| Formula | Space group | Case | Method | Result | measured |
|---|---|---|---|---|---|
| monoclinic MoW2ZrScC5 | Pm, monoclinic | - | r2SCAN | theoretical band gap 0.0 eV | - |
| trigonal Ni31Li2O32 | P-3m1, trigonal | - | r²SCAN+U | net magnetic moment 0.0 μB/atom | - |
| trigonal Ag3Fe2B | P-3m1, trigonal | elements: metals | r2SCAN | energy of the cheapest swap of two unlike atoms 1.78 eV | - |
| orthorhombic Mn3B4 | Immm, orthorhombic | - | r2SCAN | largest atomic moment 2.45 μB; magnetisation 1.44 T; size of the spin polarisation at Fermi level 14 %; lead of parallel spins over the best other order 34 meV per magnetic atom | ordered moment 0.44 μB (orthorhombic, for Mn, 4.2 K, Mn II site) |
| PtMo2N3 | P-6m2 | (20-21) surface | r2SCAN | surface energy 2.4 J/m2 | - |
| orthorhombic Hg4Ta13Ti3 | Pmm2, orthorhombic | - | PBEsol | bulk modulus 155 GPa | - |
| Cs4TiO4 | I-4 | - | r2SCAN | net magnetic moment 0.0 μB/atom | - |
| hexagonal ZnIr5Co2 | P-6m2, hexagonal | - | r2SCAN | volume 13 Å³/atom | - |
| tetragonal Ru5Ta4 | I4/mmm, tetragonal | - | r2SCAN | formation energy -0.3 eV/atom | - |
| monoclinic WSb2O6 | P21, monoclinic | - | r²SCANh | theoretical least direct gap 2.74 eV; theoretical band gap with spin-orbit coupling 2.65 eV; density 6.81 g/cm³; energy above competing phases -17 meV/atom | WSb2O6 (tungstibite, P21212): density 6.9 g/cm³ (single crystal); WSb2O6 (P-1): band gap 2.38 eV (nanostructure, UV-vis absorption edge of a suspension), band gap 2.42 eV (nanostructure, UV-vis absorption edge of a suspension) |
| hexagonal ZnPbO2 | P63mc, hexagonal | - | HSE06 | theoretical band gap 3.7 eV | - |
| trigonal beryllium tungstate | P3121, trigonal | - | r2SCAN | volume 15 Å³/atom | - |